Computed values

Formula & Space group & Case & observed & Method & Remark & Phonon-induced electrical resistivity parallel to the basal plane at room temperature [micro-ohm cm] & e-ph resistivity at room temperature (I ∥ c) [micro-ohm cm] & Electron-phonon coupling strength λ & Average distance an electron travels between collisions at room temperature [nm] \\
\hline
hexagonal close-packed lithium & - & +3% strain along the [0001] axis, no transverse cell relaxation & unstrained Li (Im-3m): resistivity = 8.55 μΩ cm (DC), resistivity = 8.55 μΩ cm (273 K, conductivity); unstrained Li (phase not stated): electron–phonon coupling constant = 0.25 (point-contact (transport-like) lambda, free-electron model, point-contact spectroscopy) & DFT-PBEsol & - & 9.332 & 10.24 & 0.348 & 10.89 \\
tetragonal BaRh₂P₂ & I4/mmm, tetragonal & - & - & DFT-PBEsol & - & 30.07 & 36.81 & 0.488 & 4.643 \\
AlB2-type vanadium diboride & - & - & resistivity = 13 μΩ cm (295 K, handbook value) & DFT-PBEsol & - & 8.437 & 6.305 & 0.307 & 9.890 \\
trigonal TiMoN & P3m1, trigonal & lattice fixed to that of TiMoC & - & DFT-PBEsol & doubtful & 18.64 & 15.97 & 0.398 & 6.429 \\